PBEsol predicts that FeCo3Pt (P21/m) (at 4 GPa) has a net moment of 1.57 μB/atom.
MACE-MPA-0 (machine-learned potential) gives AgInTe2 (I-42d) (at 4 GPa) a volume of 32.1 Å³/atom. Experimentally, AgInTe2 (I-42d) at ambient pressure has a volume of 33.02 Å³/atom (diffraction).